| crystal | space group | case | experimental value | method | remark | result |
|---|---|---|---|---|---|---|
| CaMnSi2O6 | C2/c | (010) surface, ending in 2 O over Ca | - | r2SCAN+U | - | Mn magnetic moment (topmost sites, within atomic spheres) 4.01 Bohr magnetons |
| triclinic KTcH2F8 | P-1 | - | - | DFT-HSE06 | - | theoretical E_g (1L) 2.36 eV |
| Sr2PO3N | Pnma | O vacancy, site 8d at 0.23 0.53 0.33 | - | r2SCAN with HSE06 band edges | further charges may be stable | emission FWHM at room temperature for electron capture in charge state +1 0.79 eV |
| tetragonal ZnAs2 | P43212 | germanium-for-arsenic substitution, 8b site (0.17, 0.69, 0.45) | - | DFT-HSE06 | - | charge-state transition level (+/0) referenced to the VBM 0.10 eV; charge-state transition level (+/0) under the CBM 1.63 eV; charge-state transition level (0/-) referenced to the VBM 0.52 eV; charge-state transition level (0/-) under the CBM 1.21 eV |
| zinc-blende BN | F-43m | migration of the C_N–Va_N pair, charge state 0 | - | DFT-HSE06 | - | three-dimensional migration energy 7.28 eV; highest saddle-point energy for solute jumps 6.79 eV |
| beta-Ga2O3 | - | indium-nitrogen pair (In_Ga–N_O) | - | DFT-HSE06 | - | binding energy E_b for E_F = E_v + E_g/2 (positive means attraction) -0.12 eV; binding energy E_b for n-type limit, E_F = E_c (positive means attraction) -0.04 eV; binding energy E_b for neutral defects (positive means attraction) -0.12 eV |
| orthorhombic Ag2SiO3 | P212121 | nitrogen-for-oxygen substitution, site at 0.2 0.65 0.71, multiplicity 4, Wyckoff letter a | - | DFT-HSE06 | - | charge-state transition level (+/0) referenced to the VBM 0.25 eV; charge-state transition level (+/0) under the CBM 1.76 eV; charge-state transition level (0/-) referenced to the VBM 1.03 eV; charge-state transition level (0/-) under the CBM 0.98 eV |
| MgSO4 | Pnma | (100) surface, ending in half a plane of Mg over 3 O | - | DFT-r2SCAN | - | outward relaxation of surface Mg atoms relative to the slab center -1.08 Å |
| tetragonal Zn2SnSe4 | I-42m | (101) surface plane, terminated by Se over Zn, from the bulk band edges | - | r2SCAN+rVV10 | - | electron affinity (EA) 4.6 eV |
| garnet-type Ca3Zn3Te2O12 | - | hydrogen interstitial | - | r2SCAN with HSE06 band edges | - | unpaired electron number in the q = +1 state 0.00; unpaired electron number in the q = 0 state 1; unpaired electron number in the q = -1 state 0.00 |
| ZnMoO4 | P2/c | - | ZnMoO4 (P-1): volume 14.27 Å³/atom (diffraction) | DFT-r2SCAN | - | mean atomic volume 11 A^3/atom |
| spinel MgCr2O4 | - | (100) surface plane, terminated by a half-occupied layer of Cr over 2 O, from the bulk band edges | - | DFT-HSE06 | - | electron affinity (EA) 3.0 eV |
| cubic HfS2 | Fd-3m | vacant sulfur site, at the defect's most favorable μ limit | - | r2SCAN with HSE06 band edges | further charges may be stable | defect formation energy at mid-gap -0.14 eV |
| triclinic SbOF3 | P-1 | fluorine-on-oxygen antisite defect, on the 2i (0.03, 0.77, 0.68) site | - | DFT-HSE06 | - | charge-state transition level (+/-) referenced to the VBM 3.42 eV; charge-state transition level (+/-) under the CBM 1.48 eV |
| triclinic Ba3Si2B6O16 | P-1 | beryllium-for-boron substitution, on the 2i (0.32, 0.76, 0.3) site | - | r2SCAN with HSE06 band edges | - | ZPL of the conduction-band-to-defect transition (initial charge state 0) 6.17 eV; d_FC (electron capture, initial charge state 0) 1.10 eV; mean energy of the phonons coupled to electron capture by a center of charge 0 92 meV; lower bound on the Huang–Rhys factor S for electron capture in charge state 0 12.1; classical barrier for electron capture by multiphonon emission at a center of charge 0 5.82 eV; luminescence band maximum for radiative capture of an electron by the defect with charge 0 5.07 eV |
| orthorhombic Tb2S3 | Pnma | neutral vacant terbium site, Wyckoff position 4c at (0.01, 0.25, 0.19), Tb-rich limit | - | DFT-r2SCAN | - | formation energy 8.2 eV |